DFT results

DFT (PBEsol) run on magnesium tin nitride (MgSnN2) (#156) finished: lowest optical phonon at the zone centre (negative if imaginary) = 125.9 cm⁻¹
DFT (PBE) run on chalcopyrite silver indium ditelluride finished: density = 5.660 g/cm³, mean distance to the nearest neighbour = 2.824 Å, lattice constant a = 6.568 Å, lattice constant c = 13.00 Å, mean distance from the Te site to its 4 nearest neighbours = 2.835 Å [experimental value: density = 6.12 g/cm³ (chalcopyrite, X-ray), a = 6.42, c = 12.59 Å (chalcopyrite, 298 K)]
GW (G0W0 from PBE) run on h-BN (P63/mmc) finished: calculated smallest direct gap = 5.192 eV [experimental value: BN (hexagonal (layered), P63/mmc): smallest direct gap = 6.42 eV (film, 300 K, photocurrent excitation spectroscopy)]
PET-OMat-S (machine-learned potential) run on AuAg2In (#156), (11-20) biaxial strain, ε = -1.2% finished: volume = 19.7 Å³ per atom
MACE-MPA-0 (machine-learned potential) run on MnFe2Ni5 (#21), (001) biaxial strain, ε = +1% finished: volume = 11.6 Å³ per atom
SevenNet-0 (machine-learned potential) run on AuGaSeTe (#160) finished: energy of formation = -0.30 eV per atom
DFT (PBE) run on Li4CaB2O6 (#58) finished: lattice constant a = 8.130 Å, lattice constant b = 9.318 Å, lattice constant c = 3.505 Å, density = 2.319 g/cm³, mean distance to the nearest neighbour = 1.643 Å, shortest distance from Ca to its first shell of neighbours = 2.342 Å [experimental value: a = 8.095 Å (powder, diffraction, on the paper's own axes)]
PBE+D4 run on In2AlP2As (#156) finished: lowest optical phonon at the zone centre (negative if imaginary) = 43.74 cm⁻¹
SCAN run on Ru2N (#166) finished: density of states within about 0.2 eV of the Fermi level = 1.000 states/eV per atom, mean Fermi velocity = 4.616 10⁵ m/s
SCAN run on chromium monosilicide (CrSi) (#221) (remark: doubtful: it includes the strain energy of another functional's geometry) finished: energy relative to the P213 structure = 144.2 meV/atom
r2SCAN meta-GGA run on MoSeTe (#187), biaxially strained by +2.25% in the (0001) plane, cell otherwise fixed finished: mean electron mass = 0.65 electron masses
GFN1-xTB (tight binding) run on Zr2Pt2SSe7 (P3m1) (remark: doubtful: it relaxed to a cell whose proportions differ from the given one's by over 8%; without LO-TO splitting) finished: top optical phonon = 257 cm⁻¹
PBE+D2 run on NbSbI (R3m) (remark: doubtful: it includes the strain energy of another functional's geometry) finished: energy of formation = -0.09 eV per atom
DFT-LDA run on InGaSb2 (P3m1), at 2 GPa finished: volume = 29.9 Å³ per atom
DFT (PBEsol) run on BaSrHfTiO6 (#47), -0.75% strain applied along the [001] axis finished: hole mass (harmonic mean over directions) = 1.242 m_e, energy relative to the unstrained cell = 0.633 meV/atom, uniaxial stress, positive in tension = -2.072 GPa
PET-OMat-S+D3(BJ) (machine-learned potential) run on MgZnSe2 (#156) finished: lowest optical phonon at the zone centre (negative if imaginary) = 49.22 cm⁻¹